Calculated properties

HSE06 predicts that rock salt MgO has a calculated least direct gap of 6.68 eV. In the lab, it shows a band gap of 7.8 eV.